Ga2Al3S8 [C2/m] | MACE-MPA-0 (machine-learned potential) | bulk modulus: 74 GPa
IrN2 [P21/c], -1.2% uniaxial strain along [010] | HSE06 | volume: 8.9 Å³ per atom
cesium zinc tin telluride Cs2ZnSnTe4 [I-42m, no. 121] | PBEsol (remark: doubtful) | mean electronic relative permittivity: 7.456 | long-wavelength refractive index (mean over directions): 2.731
CuAuSn [I4/mmm], +1.5% uniaxial strain along [110] | r²SCAN (remark: without LO-TO splitting) | top optical phonon: 173 cm⁻¹
Ca-Y-Pt-Zn compound CaY3Pt4Zn2 [C2, no. 5], using the CaY3Pt4Cd2 cell parameters | PBEsol (remark: without LO-TO splitting) | top optical phonon: 223 cm⁻¹
TiSi4TaC6 [P3m1, no. 156] | PBEsol | lowest optical phonon at the zone centre (negative if imaginary): 54.19 cm⁻¹
ordered Hf0.5Zr0.5Ir2Ga [Cmmm, no. 65] | r²SCAN | mean distance from Zr to its 12 nearest neighbours: 2.827 Å
Mg-Sc-Ta compound MgScTa [I4mm, no. 107], using the MgScZr cell parameters | HSE06 | calculated band gap: 0.00 eV
Mn-Ir compound MnIr8 [I4/mmm, no. 139] | MACE-MPA-0 (machine-learned potential) | energy of formation: -0.06 eV per atom
cesium strontium zinc sulfide Cs2SrZn2S4 [C2/m, no. 12] | PBEsol | shear modulus (Hill average): 17.70 GPa | Young's modulus (Hill average): 43.92 GPa | Poisson's ratio (Hill average): 0.241 | longitudinal speed of sound in a polycrystal: 3.520 km/s | transverse speed of sound in a polycrystal: 2.057 km/s
baria (BaO) [P6_3mc, no. 186] | DD-RSH-CAM | calculated smallest direct gap: 5.162 eV [experiment: BaO (NaCl type, Fm-3m): smallest direct gap 3.98 eV (single crystal, 2 K, direct gap at X point)]
α-TiPd, (100) biaxial strain, ε = +2.4% | PBEsol | volume: 15.4 Å³ per atom [experiment: unstrained TiPd (Pm-3m): volume 16.08 Å³/atom (diffraction)]
TiAl3-type Pd3In, ε_[110] = +1.5%, uniaxial | HSE06 | calculated band gap: 0.00 eV
Pb3Si4Ge7 [R3m, no. 160] | MS1 (remark: doubtful: it includes the strain energy of another functional's geometry) | energy of formation: 0.23 eV per atom
Au-Cu compound Au2Cu [P4/nmm, no. 129] | WC | volume: 15.5 Å³ per atom
Be4Se3O [P-43m, no. 215] | LDA | volume: 13.6 Å³ per atom
zirconium monosulfide (ZrS) [P4/nmm, no. 129], (110) biaxial strain, ε∥ = +1.6%, ε⊥ = 0 | HSE06 (remark: doubtful) | mean Fermi velocity: 5.058 10⁵ m/s
ZrSe [P4/nmm] | r2SCAN-L | density of states within about 0.2 eV of the Fermi level: 0.657 states/eV per atom | mean Fermi velocity: 2.796 10⁵ m/s
ordered Ag2ZnSiSe1.5S2.5 [P1, no. 1], ε_[100] = +3%, uniaxial | PBEsol | volume: 21.6 Å³ per atom
B5N2P2As [I-4m2, no. 119] | PBEsol (remark: doubtful: the gap is so narrow that the bands may be crossed or inverted) | calculated smallest direct gap: 0.084 eV
ordered In0.4Al0.6P [I-4m2, no. 119] | EV93 | mean electron mass: 0.39 electron masses
CrNi5 [Cmmm] | PBEsol+DMFT | calculated band gap: 0.00 eV
ordered MgSn0.5Ge0.5As2 [I-4, no. 82] | TM | energy of formation: -0.27 eV per atom
Ba-Sr-Ca-Li compound BaSrCa2Li [P4/mmm, no. 123] | rMS-RPBEl | density of states within about 0.2 eV of the Fermi level: 1.344 states/eV per atom
ordered WS0.75Se1.25 [P3m1, no. 156], (0001) biaxial strain, ε = -2.4% | GFN1-xTB (tight binding) (remark: doubtful: it relaxed to a cell whose proportions differ from the given one's by over 8%) | energy relative to the unstrained cell: 14.67 meV/atom | mean in-plane stress, positive in tension: -5.665 GPa
Tl2BiOF5 [I4mm, no. 107], using the Cs2BiOF5 cell parameters | SevenNet-0 (machine-learned potential) | lowest optical phonon at the zone centre (negative if imaginary): -68.66 cm⁻¹
silver cadmium gallium selenide AgCd2GaSe4 [I-42m, no. 121] | PET-OMat-S+D3(BJ) (machine-learned potential) (remark: without LO-TO splitting) | top optical phonon: 236 cm⁻¹
ScAlN2 [R-3m], -2.4% uniaxial strain along [11-20] | PBEsol | volume: 9.6 Å³ per atom
Cd3Hg3Se2Te4 [Cm, no. 8], ε_[010] = +1.2%, uniaxial | PET-MAD-S 1.6 (machine-learned potential) | lowest optical phonon at the zone centre (negative if imaginary): 21.52 cm⁻¹
LaCN2Br [P2_1/m, no. 11] | HSE06+BSE (remark: doubtful) | binding energy of the lowest direct exciton: 0.761 eV | energy of the lowest bright exciton: 4.010 eV | refractive index at 589 nm with excitons: 2.250
BaHfSb2O8 [P-3m1, no. 164] | PBEsol+D3(BJ) | mean electron mass: 0.42 electron masses
ordered Rb0.5Li0.5F [Cmcm, no. 63] | HSE06 | calculated band gap: 8.53 eV